First-principles data

ordered AuGa₀.₂₅Al₁.₇₅ in No. 160 was studied in GGA-PBEsol, where its density of states within about 0.4 eV of the Fermi level equals 0.292 states/eV per atom.

Within revPBE, tetragonal BaTiO₃ in No. 99 is found to have a calculated band gap of 1.91 eV. Experimentally, it has a band gap of 3.3 eV (n-type).

Tl₃AsSe₃ in No. 160 was studied in revPBE, where its volume equals 34.5 Å³ per atom. In the lab, it shows a volume of 28.50 Å³/atom (diffraction).

Within LAK, NaEuCd2 in P4/mmm is found to have a density of states at the Fermi level of 0.599 states/eV per atom, a spin polarisation near the Fermi level of 8.63 % and a largest spin moment on one atom of 6.557 μB.